DFT results

Compound; Symmetry; experimental value; Theory; Result
Sm₂GeO₅; C2/c, no. 15; -; r2SCAN; "shear modulus 50 GPa; Young's modulus 122 GPa"
Be₂Nb₂O₇; P1̄, no. 2; -; r2SCAN; "shear modulus 88 GPa; Young's modulus 226 GPa"
Co₄RhIr; P4/mmm, no. 123; -; r2SCAN; "shear modulus 90.1 GPa; Young's modulus 239 GPa"
BeGa₂SnN₄; I4̄2m, no. 121; -; r2SCAN+rVV10; "shear modulus 107 GPa; Young's modulus 269 GPa"
ordered PbHf₀.₅Ti₀.₅O₃; P4mm, no. 99; -; r2SCAN; "shear modulus 52 GPa; Young's modulus 137 GPa"
Pd4Be7Si; P-3m1; -; r2SCAN; "shear modulus 76 GPa; Young's modulus 200 GPa"
Ba2CeGeO6; Fm-3m; -; PBEsol; "shear modulus 74 GPa; Young's modulus 191 GPa"
ordered Mg₀.₅Hg₀.₅Se₀.₅S₀.₅; R3m, no. 160; -; r2SCAN+rVV10; "shear modulus 15 GPa; Young's modulus 42 GPa"
NaAgTiSe3; P-31m; -; r2SCAN+rVV10; "shear modulus 15 GPa; Young's modulus 41 GPa"
Bi₂MnTiO₆; P1, no. 1; -; r2SCAN+U; "shear modulus 32 GPa; Young's modulus 83 GPa"
NaCa₂Lu₂AsSe₂S₂; C2/m, no. 12; -; r2SCAN+rVV10; "shear modulus 43 GPa; Young's modulus 106 GPa"
ZrSe₃; P2₁/m, no. 11; -; r2SCAN+rVV10; "shear modulus 23 GPa; Young's modulus 56 GPa"
Sr2MgSnO6; Fm-3m; -; r2SCAN; "shear modulus 35 GPa; Young's modulus 97 GPa"
Ge₃N₄; I4̄3d, no. 220; Ge3N4 (Fd-3m): shear modulus = 188 GPa (laser ultrasonics); r2SCAN; "shear modulus 112 GPa; Young's modulus 284 GPa"
Mg₂InB₂; P6₃/mmc, no. 194; -; r2SCAN; shear modulus 57 GPa
Lu₂Mo₂O₇; I4₁/a, no. 88; -; r2SCAN+U; "shear modulus 94 GPa; Young's modulus 244 GPa"
ThCoGe; Pnma, no. 62; -; r2SCAN; "shear modulus 58 GPa; Young's modulus 144 GPa"
Cr₅C₄N; Amm2, no. 38; -; PBEsol; "shear modulus 290 GPa; Young's modulus 694 GPa"
orthorhombic ZnGeN2; Pna21; -; r2SCAN; "shear modulus 104 GPa; Young's modulus 262 GPa"
layered LiRhO₂; -; -; r2SCAN; "shear modulus 57 GPa; Young's modulus 151 GPa"
Hg₂MoO₄; P2/c, no. 13; -; r2SCAN+rVV10; "shear modulus 23 GPa; Young's modulus 63 GPa"
KMgHF2; P-3m1; -; r2SCAN+rVV10; "shear modulus 46 GPa; Young's modulus 111 GPa"
ZnBe4S5; I-4; -; r2SCAN; "shear modulus 61 GPa; Young's modulus 150 GPa"
CuAu₃Ga₂Al₂Te₈; P4̄, no. 81; -; r2SCAN+rVV10; "shear modulus 22 GPa; Young's modulus 58 GPa"